{"compound": "monoclinic CaMnTe₂", "space_group": "C2/m", "system": "under uniaxial strain of -2.25% in the [010] direction", "method": "DFT-PBE", "cell parameter a [Å]": 7.556, "lattice parameter b [Å]": 4.210, "unit-cell parameter c [Å]": 7.529, "density [g/cc]": 5.149, "average nearest-neighbor distance [Å]": 2.971, "shortest Mn nearest-neighbour distance [Å]": 2.908}
{"compound": "monoclinic ordered Sc₀.₈In₀.₂N", "space_group": "C2/m", "system": "biaxially strained by -1% in the (001) plane", "method": "DFT (r2SCAN)", "cell parameter a [Å]": 10.52, "lattice parameter b [Å]": 3.186, "unit-cell parameter c [Å]": 7.866, "density [g/cc]": 5.242, "average nearest-neighbor distance [Å]": 2.223, "shortest In nearest-neighbour distance [Å]": 2.296}
{"compound": "Li8GeO6", "space_group": "P63cm", "system": "+4.5% uniaxial strain along [1-100]", "method": "DFT (LDA)", "cell parameter a [Å]": 5.554, "unit-cell parameter c [Å]": 10.39, "density [g/cc]": 2.758, "average nearest-neighbor distance [Å]": 1.850, "shortest O nearest-neighbour distance [Å]": 1.748, "d_max from O to its first coordination shell [Å]": 2.262, "lab value": "unstrained Li8GeO6 (P63cm): a = 5.501, c = 10.722 Å (diffraction)"}
{"compound": "cubic Sb", "space_group": "Pm-3m", "system": "external pressure of 8 GPa", "method": "DFT (r2SCAN)", "cell parameter a [Å]": 2.981, "density [g/cc]": 7.630, "average nearest-neighbor distance [Å]": 2.981, "shortest Sb nearest-neighbour distance [Å]": 2.981, "d_max from Sb to its first coordination shell [Å]": 2.981, "volume change [%]": -9.928, "lab value": "Sb (Pm-3m) at ambient pressure: a = 3.16 Å (diffraction); Sb (grey, R-3m) at ambient pressure: density 6.69 g/cm³"}
{"compound": "monoclinic CoPtNi₂Si₄", "space_group": "Pm", "system": "biaxially strained by -2% in the (001) plane", "method": "DFT (r2SCAN)", "cell parameter a [Å]": 5.083, "lattice parameter b [Å]": 3.316, "unit-cell parameter c [Å]": 5.841, "density [g/cc]": 8.160, "average nearest-neighbor distance [Å]": 2.275, "shortest Si nearest-neighbour distance [Å]": 2.207}
{"compound": "tetragonal TiS₂", "space_group": "P4₂/nmc", "system": "external pressure of 4 GPa", "method": "DFT-PBEsol", "cell parameter a [Å]": 4.131, "unit-cell parameter c [Å]": 5.941, "density [g/cc]": 3.668, "average nearest-neighbor distance [Å]": 2.382, "shortest distance between titanium and a neighbouring atom [Å]": 2.382, "lab value": "TiS2 (P-3m1) at ambient pressure: density 3.22 g/cm³ (293 K)"}
{"compound": "tetragonal Cd₃Sn₂MgO₆", "space_group": "P4mm", "method": "rVV10", "cell parameter a [Å]": 4.137, "unit-cell parameter c [Å]": 11.81, "density [g/cc]": 5.710, "average nearest-neighbor distance [Å]": 2.221, "shortest Cd nearest-neighbour distance [Å]": 2.200, "d_max from Cd to its first coordination shell [Å]": 2.241}
{"compound": "Ni15Al4Ge", "space_group": "P4/mmm", "method": "DFT-PBE", "cell parameter a [Å]": 3.558, "unit-cell parameter c [Å]": 17.80}